HfCu2 (I4/mmm), (110) surface / RPBE / adsorption energy of atomic hydrogen at the GGA-RPBE level: -0.302 eV
Cu2 Pb1 S4 Si1 (P3221) / r²SCAN / G: 27 GPa / Young modulus: 70 GPa
Mo3Te4 (R-3) / r2SCAN+rVV10 / density ρ: 7.40 g/cm^3 / energy relative to competing phases: -29 meV per atom / cohesive energy: 4.29 eV per atom / D(EF): 0.37 per eV per atom
Ba2 Ge4 Ni5 (C2/m) / r2SCAN+rVV10 / elongation of the Wulff polyhedron: 1.06 / equilibrium morphology flatness: 1.61 / fraction of the Wulff shape covered by the predominant {hkl} family: 40 % / weighted surface energy γ̄ (Wulff shape): 1.007 J/m2 / energy of formation of a 5 nm nanocrystal: -0.320 eV per atom / sphericity of the equilibrium crystal shape: 0.88
Au5 In1 Si1 (111) (P4/mmm) / r²SCAN / surface energy σ: 0.73 J/m2
2H-LaBr2 (P63/mmc) / HSE06 / calculated Eg (direct): 1.66 eV
Cu3 Mo2 O9 (P-1) / r²SCAN / bulk modulus K: 48 GPa
Zr2Fe3Ge (P63/mmc), (11-20) surface / r²SCAN / surface energy σ: 2.15 J/m2
Cu5 Zn8 (I-43m) / r²SCAN / G: 71 GPa / Young modulus: 179 GPa; vs experiment: Cu5 Zn8 (I-43m): Young's modulus 186.8 GPa (polycrystal, film, nanoindentation)
CsCl-type SrCd / r²SCAN / density ρ: 5.04 g/cm^3 / energy relative to competing phases: -14 meV per atom / cohesive energy: 1.77 eV per atom / D(EF): 0.69 per eV per atom
Ti3GeO8 (Immm) / a search for surface states (r2SCAN) (remark: may differ on a face or cut of like energy) / surface band gap (semilocal DFT): 1.78 eV
In7 K2 Sr1 (Cmcm) / r²SCAN / average vacancy-set energy: 0.89 eV
TlGd7Mo12O48 (Cm) / HSE06 / calculated electronic band gap: 4.05 eV
Fe7 O32 P8 Sc1 (P1) / r2SCAN+U (remark: the magnetic order is undecided) / highest magnetic moment on any atom: 3.86 μB / saturation magnetization: 0.08 T / energy of the lowest non-ferromagnetic order relative to the ferromagnetic state: -15 meV per magnetic atom
In2 Na1 P1 Se2 (I-4m2) / r2SCAN+rVV10 / bulk modulus K: 42 GPa
O3 Sr2 V1 (P-3m1) / r2SCAN+U / bulk modulus K: 116 GPa
Sb2AsSe2 (C2/m) / r2SCAN+D4 / vacuum level offset ΔE_vac between the two sides of an isolated layer: 0.00 eV
ScRuAl (I4mm), (001) surface / r²SCAN / surface energy σ: 1.41 J/m2
Mg2 Pt5 Si3 (Cmc21) / r2SCAN+rVV10 / G: 46 GPa / Young modulus: 127 GPa
Pd5 Y2 Zn5 (012) (Pmmm) / r²SCAN / surface energy σ: 1.36 J/m2
Al2 Ba3 O6 (I4/mmm) / r2SCAN+rVV10 / G: 55 GPa / Young modulus: 142 GPa
Bi2 La5 Tl2 (Cmce) / r²SCAN / E_f: -0.86 eV per atom
Mg8ZnN6 (P63/mcm) / HSE06 / cell volume per atom: 12.4 Å3/atom
ordered BeGeAs1.5P0.5 (C2) / HSE06 / magnetization M: 0.00 μB per atom